Simulation summary

## chalcopyrite MgSiN2 (I-42d), +1.2% biaxial strain in the (001) plane
PBEsol results
remark: without LO-TO splitting
top optical phonon: 862 cm-1
measured: unstrained MgSiN2 (wurtzite-derived orthorhombic, Pna21): highest zone-centre phonon = 1026 cm⁻¹ (powder, Raman)